Ba6 S2 Se3 Te1 (space group C2/m, #12) by PET-OMAD-S (machine-learned potential) -> mean atomic volume 35.2 Å³ per atom
Ge1 La2 Ru2 Si1 (space group P4mm, #99), at 8 gigapascals by r2SCAN -> mean atomic volume 20.0 Å³ per atom
Mo4 Nb1 V1 (space group Cmmm, #65) by r2SCAN -> mean atomic volume 15.6 Å³ per atom
Cl2 K3 N4 Na1 (space group Cm, #8) by LDA -> mean atomic volume 19.7 Å³ per atom
Ba1 In3 Pt1 (space group I4mm, #107) by PBEsol -> mean atomic volume 26.3 Å³ per atom
Pb1 Ta3 (space group Cmmm, #65) by PBEsol -> mean atomic volume 18.7 Å³ per atom
NiGa (space group Cmcm) by HISS -> mean atomic volume 12.4 Å³ per atom [observed: NiGa (Pm-3m): volume 12.02 Å³/atom (diffraction)]
Al1 As1 B2 P2 (space group Imm2, #44), at 7.5 gigapascals by SevenNet-0 (machine-learned potential) (remark: doubtful: it relaxed to a cell whose proportions differ from the given one's by over 8%) -> mean atomic volume 13.9 Å³ per atom
Al2 As1 Ga2 N3 (space group Pmm2, #25) by SevenNet-l3i5 (machine-learned potential) (remark: doubtful: it relaxed to a cell whose proportions differ from the given one's by over 8%) -> mean atomic volume 13.5 Å³ per atom
Cd2B (space group P-3m1) by HSE06 -> mean atomic volume 16.3 Å³ per atom
Ga4P2AsSb (space group Pmm2) by PBEsol -> mean atomic volume 22.6 Å³ per atom
Cu3Se2 (space group R32) by r2SCAN -> mean atomic volume 16.8 Å³ per atom [observed: Cu3Se2 (P-421m): volume 17.56 Å³/atom (diffraction)]
In2 Pd1 (space group I4/mcm, #140) by PBEsol -> mean atomic volume 20.0 Å³ per atom
N3 Ti2 Y1 (space group I4/mmm, #139), at 6 gigapascals by SevenNet-0 (machine-learned potential) -> mean atomic volume 11.1 Å³ per atom
N5 Sc3 Y2 (space group I4/mmm, #139) by PBEsol -> mean atomic volume 12.5 Å³ per atom
C2 O6 Sr1 Zn1 (space group R-3, #148) by WC -> mean atomic volume 11.5 Å³ per atom
Sn3S (space group R-3c) by r2SCAN -> mean atomic volume 26.1 Å³ per atom
Mg3 Se1 Sn1 Te3 (space group Pmm2, #25) by optB88-vdW -> mean atomic volume 35.6 Å³ per atom
B4 Hf1 Ta1 (space group Pmmm, #47) by r2SCAN -> mean atomic volume 9.5 Å³ per atom
Al2 As2 Bi1 Ga1 (space group I-4m2, #119) by PBEsol -> mean atomic volume 25.6 Å³ per atom
Mg3 S2 Se1 Te3 Zn3 (space group Cm, #8), under uniaxial strain of -1% in the [010] direction by PET-OMat-S (machine-learned potential) -> mean atomic volume 27.0 Å³ per atom
Ag1 S1 Sb1 (space group C2/m, #12), at 4.5 gigapascals by SCAN+rVV10 -> mean atomic volume 21.4 Å³ per atom
Ca1 Cd2 Pt4 Y3 (space group C2, #5) by r2SCAN -> mean atomic volume 21.8 Å³ per atom
Al1 Ca1 Mg1 Pt2 (space group I-4m2, #119) by PBEsol -> mean atomic volume 19.2 Å³ per atom
La2AlTe (space group P4/mmm) by TM -> mean atomic volume 32.5 Å³ per atom
Ge1 Pt2 Si5 Sr2 (space group Amm2, #38) by SevenNet-l3i5 (machine-learned potential) -> mean atomic volume 19.3 Å³ per atom
Ag1 Li1 Na1 Sb1 (space group P6_3mc, #186), biaxially strained by +0.5% in the (0001) plane by r2SCAN -> mean atomic volume 22.2 Å³ per atom
Ag5 Cu1 Pt2 (space group I4/mmm, #139) by HSE06 -> mean atomic volume 16.2 Å³ per atom
Mg1 Pt1 Sc1 (space group Cmcm, #63), biaxially strained by -3% in the (001) plane by PBEsol -> mean atomic volume 17.8 Å³ per atom
Au1 Pd3 (space group I4/mmm, #139), at 8 gigapascals by optB88-vdW -> mean atomic volume 15.4 Å³ per atom
Cs2 S1 Se4 Te1 V2 (space group P1, #1) by r2SCAN -> mean atomic volume 32.3 Å³ per atom
Ba1 K4 Se2 Sn1 Te2 (space group Pm, #6) by PET-OMat-S+D3(BJ) (machine-learned potential) -> mean atomic volume 43.3 Å³ per atom